Calculated properties

compound; space group; case; method; remark; cell volume per atom [Å³/atom]; experiment
Hf2NbSe2Te4; P3m1, #156; uniaxial strain ∥ [11-20]: +1%; r²SCAN+D3(BJ); -; 28; -
Au3Cu2Ag; C2/m, #12; -; PBEsol; -; 15; -
ZnInAlSe2S2; C2, #5; -; PBEsol; -; 24; -
PdNi2AgSn2; Cmmm, #65; -; HSE12s; -; 18; -
zinc-blende InP; F-43m; -; TM; -; 25; volume = 25.27 Å³/atom (diffraction)
SbNO; Cc, #9; -; PBEsol; -; 20; -
TiMo3Si2; Fmm2, #42; -; PET-MAD-S 1.6 (machine-learned potential); -; 15; -
CoPdNi2; R3m, #160; +1.2% equibiaxial strain in (0001); PBEsol; -; 12; -
AgNiTe2; R-3m, #166; -; r2SCAN; -; 22; -
Ba2AgCu2; R-3m, #166; -; HSE12; -; 35; -
CsAgPbF6; P312; -; r²SCAN+rVV10; -; 22; -
Ti2PtAl3; Cmmm, #65; -; EAM (force field); doubtful: it relaxed to a cell whose proportions differ from the given one's by over 8%; 16; -
ordered GaAs0.75P0.25; P-43m, #215; -; PBEsol; -; 22; -
Cd2AsAt; I-42d, #122; -; PET-MAD-S 1.6+D3(BJ) (machine-learned potential); -; 34; -
ordered Ba2Si0.5Ge0.5; R-3m, #166; -; PET-OMAD-S (machine-learned potential); -; 41; -
Mg2Zn3S3Se2; Cm, #8; -; r2SCAN; -; 22; -
AuMg3Zn2; Amm2, #38; -; LDA; -; 16; -
CsLi2Cl2I; P2_1/m, #11; -; vdW-DF-cx; -; 31; -
In2Al2N3Sb; Cm; -; r2SCAN; -; 17; -
TiNbO4; I-4m2, #119; uniaxial strain ∥ [001]: +2%; AM05; -; 12; -
GaSbSeTe2; C2/m, #12; -; HSE06+D3(BJ); doubtful: it relaxed to a cell whose proportions differ from the given one's by over 8%; 28; -
Zr4PdAg; P4/mmm; -; GAM; -; 21; -
YInAl2N4; I-4, #82; +4.5% equibiaxial strain in (001); LDA; -; 13; -
15R-SiC; -; -; MACE-MPA-0 (machine-learned potential); -; 11; SiC (P3m1): volume = 10.33 Å³/atom (diffraction)